| Crystal | Space group | Case | Method | Remark | Result | observed |
|---|---|---|---|---|---|---|
| orthorhombic Al₃InAsPSb₂ | I2₁2₁2₁, No. 24 | - | evGW0@r2SCAN | - | theoretical minimum direct band gap 1.735 eV | - |
| CNAS (Ca₃Al₃Si₂NbO₁₄) | - | - | DFT-LDA | - | theoretical minimum direct band gap 3.994 eV | - |
| monoclinic BaCaAl₄O₈ (barium calcium aluminum oxide) | Pm, No. 6 | - | SCAN | - | theoretical minimum direct band gap 4.861 eV | - |
| orthorhombic Al₂SiO₅ | Cmcm, No. 63 | - | HISS | - | theoretical minimum direct band gap 9.068 eV; orientationally averaged effective hole mass (harmonic average) 1.843 m₀; GH 135.1 GPa; E_VRH 344.0 GPa; ν (Hill average) 0.273; vL (polycrystal) 10.79 km s⁻¹ | Al2SiO5 (Pnma): band gap = 9.1 eV (single crystal, XPS valence edge plus core-level electron energy loss onset); Al2SiO5 (andalusite, Pnnm): longitudinal speed of sound = 9.763 km/s (single crystal, Voigt average from single-crystal constants, Brillouin scattering); Al2SiO5 (sillimanite, Pnma): shear modulus = 92.86 GPa (single crystal, isotropic average), Young's modulus = 236 GPa (single crystal, isotropic average), Poisson's ratio = 0.2705 (single crystal, isotropic average) |
| KNaNb2S6 | Cm | - | GAM | - | theoretical minimum direct band gap 0.432 eV | - |
| Ba2PbZr3O9 | C2 | +2.4% biaxial strain in the (100) plane | HSE06 hybrid DFT | - | theoretical minimum direct band gap 5.060 eV | - |
| CsAgAu2Se2 | C2/m | +1.6% biaxial strain in the (001) plane, other dimensions held | HSE06 hybrid DFT | - | theoretical minimum direct band gap 3.045 eV; orientationally averaged effective hole mass (harmonic average) 0.593 m₀; total energy per atom referenced to zero strain 1.255 meV atom⁻¹; average in-plane stress (tensile positive) 0.377 GPa | - |
| tetragonal ZnSeO₄ | I4₁/a, No. 88 | uniaxial strain ε = +1.5% along [100] | r2SCAN+D4 | - | theoretical minimum direct band gap 2.966 eV | - |
| orthorhombic CH₃SiNO | Pnma, No. 62 | at 4 GPa | r2SCAN+D4 | - | theoretical minimum direct band gap 5.839 eV | - |
| monoclinic InGaAlTe₃ (indium gallium aluminum telluride) | Cm, No. 8 | +2.4% biaxial strain parallel to (001), zero out-of-plane strain | HSE06+D3 | - | theoretical minimum direct band gap 1.810 eV; total energy per atom referenced to zero strain 5.635 meV atom⁻¹; average in-plane stress (tensile positive) 1.110 GPa | - |
| δ-AlK₃F₆ | - | initial space group: Fm-3m | evGW0@r2SCAN | - | theoretical minimum direct band gap 11.13 eV | - |
| orthorhombic Sr₂SiS₄ | Ama2, No. 40 | - | HSE06 hybrid DFT | - | theoretical minimum direct band gap 4.452 eV | Sr2SiS4 (monoclinic P21/m): band gap = 4.35 eV (powder, diffuse reflectance) |
| monoclinic C₃₄H₂₄Te₂ | C2/c, No. 15 | - | SCAN+rVV10 | - | theoretical minimum direct band gap 0.618 eV | - |
| monoclinic InKPo | P2₁/m, No. 11 | - | MVS | - | theoretical minimum direct band gap 0.597 eV | - |
| rhombohedral Ga₃InBP₅ | R3m, No. 160 | (112̄0)-plane biaxial strain: -2.25% | GW (G0W0@r2SCAN) | doubtful: the result may owe much to the strain of another method's geometry | theoretical minimum direct band gap 0.764 eV | - |
| orthorhombic LuOBr | Pmmn, No. 59 | - | DSH | - | theoretical minimum direct band gap 7.184 eV | - |
| orthorhombic BiF₃ (bismuth fluoride) | Cmcm, No. 63 | - | HLE17 | - | theoretical minimum direct band gap 6.022 eV | - |
| monoclinic PbLiNaK₂O₄ | Cm, No. 8 | - | HLE16 | - | theoretical minimum direct band gap 1.688 eV | - |
| tetragonal Cd₂GeSiN₄ | I4̄2m, No. 121 | (001)-plane biaxial strain: -1.5% | MS-B86bl | - | theoretical minimum direct band gap 0.875 eV | - |
| triclinic Mg₃PbZn₂S₆ (magnesium lead zinc sulfide) | P1, No. 1 | - | TASK | - | theoretical minimum direct band gap 3.560 eV | - |
| cubic TaKO₃ | - | (110)-plane biaxial strain: +1% | HSE06 hybrid DFT | - | theoretical minimum direct band gap 4.061 eV; total energy per atom referenced to zero strain 3.117 meV atom⁻¹; average in-plane stress (tensile positive) 4.145 GPa | unstrained TaKO3 (Pm-3m): smallest direct gap = 4.15 eV (295 K, spectroscopic ellipsometry) |
| orthorhombic Ba₃SrO₄ (barium strontium oxide) | Amm2, No. 38 | - | HSE06 hybrid DFT | - | theoretical minimum direct band gap 3.305 eV; orientationally averaged effective hole mass (harmonic average) 1.923 m₀ | - |
| BaCa2GaO4F | I4/mcm | - | HSE06 hybrid DFT | - | theoretical minimum direct band gap 6.045 eV | - |
| rhombohedral NaCl₃ (sodium chloride) | R3̄m, No. 166 | uniaxial strain ε = -1% along [11̄00] | MS1 | doubtful: the cells may differ in a second way, such as a distortion that only some of them made, so their differences needn't come from the stated change | theoretical minimum direct band gap 3.071 eV | - |
| rhombohedral KInCl₃ (potassium indium chloride) | R3, No. 146 | - | GW (G0W0@r2SCAN) | - | theoretical minimum direct band gap 5.027 eV | - |
| monoclinic SnTeSe₄ | C2/m, No. 12 | - | HSE06+D3(BJ) | - | theoretical minimum direct band gap 0.873 eV; orientationally averaged effective hole mass (harmonic average) 0.333 m₀ | - |
| cubic SrPtF₆ (strontium platinum fluoride) | Fm3̄m, No. 225 | (001)-plane biaxial strain: +3% | vdW-DF3-opt1 | - | theoretical minimum direct band gap 2.494 eV | - |
| monoclinic Nb₂O₅ (niobium oxide) | C2/m, No. 12 | +3.38% shear, axes [100] and [010] | DD-r2SCANH | - | theoretical minimum direct band gap 5.250 eV | unstrained Nb2O5 (orthorhombic, Pbam): band gap = 3.5 eV |
| Ag2Li2TiS4 | I-42m | +1% uniaxial strain along [001] | PBE0 | - | theoretical minimum direct band gap 3.938 eV; median optical excitation energy 6.690 eV | - |
| monoclinic Sn₆SSeTe₄ | Cm, No. 8 | in the Pb₆SSeTe₄ lattice | HSE06 hybrid DFT | - | theoretical minimum direct band gap 0.533 eV | - |
| cubic LuF₃ (lutetium fluoride) | Pm3̄m, No. 221 | uniaxial strain ε = +1.2% along [001] | AM05 | - | theoretical minimum direct band gap 6.464 eV | - |
| monoclinic C₁₀H₁₂N₂ | P2₁/c, No. 14 | at 2 GPa | CAM-B3LYP | - | theoretical minimum direct band gap 7.819 eV | - |